| Crystal | Space group | Case | Theory | Remark | Result | experiment |
|---|---|---|---|---|---|---|
| In5P4Sb | I-4m2 | -1% biaxial strain in the (001) plane | HSE06 | - | calculated min. direct gap 0.724 eV | - |
| ZnMgNa$_{2}$STe$_{2}$ | Cm | - | r²SCAN | - | calculated min. direct gap 2.545 eV | - |
| Hg$_{4}$Cd$_{2}$STe$_{5}$ | P3m1 | under uniaxial strain of +1.5% in the [1$\bar{1}$00] direction | PBE0 | doubtful | calculated min. direct gap 0.494 eV | - |
| Sn$_{3}$HfO$_{8}$ | P$\bar{4}$m2 | -1.5% [001] uniaxial strain, lateral dimensions fixed | DD-r2SCANH | - | calculated min. direct gap 5.671 eV | - |
| La2PbSnO6 | R-3 | - | r²SCAN | - | calculated min. direct gap 3.185 eV | - |
| LiScPtSi | F-43m | -1% biaxial strain in the (001) plane | r²SCAN | - | calculated min. direct gap 1.764 eV | - |
| Sn$_{2}$Zn$_{2}$S$_{3}$Se | R3m | - | GW (G0W0@r2SCAN) | - | calculated min. direct gap 1.078 eV | - |
| LiCsO | P4/nmm | - | WC | - | calculated min. direct gap 1.840 eV | - |
| ZnOsNa$_{2}$C$_{6}$N$_{6}$ | Fm$\bar{3}$m | - | HSE06 | - | calculated min. direct gap 3.942 eV; median optical transition energy E$_{med}$ 9.429 eV | - |
| ZrLaSbO$_{6}$ | P312 | - | LDA | - | calculated min. direct gap 3.246 eV | - |
| B$_{2}$NP | Pmc2$_{1}$ | (001) biaxial strain, ε$_{∥}$ = +3.6%, ε$_{⊥}$ = 0 | GGA-PBEsol | - | calculated min. direct gap 0.765 eV | - |
| BiInO$_{4}$ | P2/c | biaxial ε$_{∥}$ = +1.5%, (001) plane | HSE06 | - | calculated min. direct gap 1.216 eV; ΔE vs. the undeformed cell 4.233 meV atom⁻¹; mean in-plane stress (negative in compression) 3.412 GPa | - |
| Al2B3N5 | I-4m2 | at 8 GPa | LDA | - | calculated min. direct gap 3.254 eV | - |
| brownmillerite In$_{2}$Sr$_{2}$O$_{5}$ | Ima2 | biaxial ε$_{∥}$ = +1.2%, (100) plane | HSE06 | - | calculated min. direct gap 2.337 eV | - |
| AlN | - | biaxial ε$_{∥}$ = -1.6%, (11$\bar{2}$0) plane | rMS-RPBEl | - | calculated min. direct gap 4.485 eV | unstrained AlN (adamantine, P63mc): band gap = 6.2 eV (300 K) |
| Cu$_{2}$GeSSe$_{2}$ | Cmc2$_{1}$ | - | evGW0@r2SCAN | - | calculated min. direct gap 0.546 eV | - |
| HgCdO$_{2}$ | R$\bar{3}$m | - | r2SCANh | - | calculated min. direct gap 1.569 eV | - |
| Zn$_{3}$MgS$_{3}$Se | P3m1 | - | HSE06 | - | calculated min. direct gap 2.815 eV | - |
| TiSiC$_{2}$ | P3m1 | under uniaxial strain of -1% in the [0001] direction | GLLB-SC | - | calculated min. direct gap 2.113 eV | - |
| CdNa$_{2}$OTe | P4/mmm | - | evGW0@r2SCAN | - | calculated min. direct gap 0.843 eV; median optical transition energy E$_{med}$ 5.036 eV | - |
| Pb2CdSnTe4 | R3m | - | HSE06 | - | calculated min. direct gap 0.874 eV | - |
| MgCd5S2Te4 | P3m1 | at 1.5 GPa | r2SCAN+D3(BJ)-ATM | - | calculated min. direct gap 0.703 eV | - |
| HfY$_{2}$O$_{5}$ | Cmcm | - | HSEsol+SOC | - | calculated min. direct gap 5.786 eV | - |
| LaHBrI | P6$_{3}$mc | - | HSE06+D3 | - | calculated min. direct gap 4.516 eV | - |
| CdI2-type SiS$_{2}$ | - | - | r2SCAN+rVV10 | - | calculated min. direct gap 2.313 eV | - |
| LuYO$_{2}$H$_{2}$ | P$\bar{4}$m2 | - | r²SCAN | - | calculated min. direct gap 4.285 eV | - |
| InCu$_{5}$F$_{8}$ | I$\bar{4}$ | - | HSE06 | doubtful | calculated min. direct gap 1.858 eV | - |
| BaCdB2O5 | C2 | - | HSE06 | - | calculated min. direct gap 4.912 eV | - |
| ceria (CeO2) | Fm-3m | - | HSEsol | - | calculated min. direct gap 3.728 eV | smallest direct gap = 3.27 eV (cubic fluorite, powder, UV-vis absorption) |
| Cd$_{4}$S$_{3}$Te | R3m | - | HSE06 | - | calculated min. direct gap 0.671 eV | - |
| LuSc3S4F4 | I4mm | - | HISS+SOC | - | calculated min. direct gap 2.163 eV | - |
| AlGaSe$_{2}$ | Pnma | - | r²SCAN | - | calculated min. direct gap 1.961 eV | - |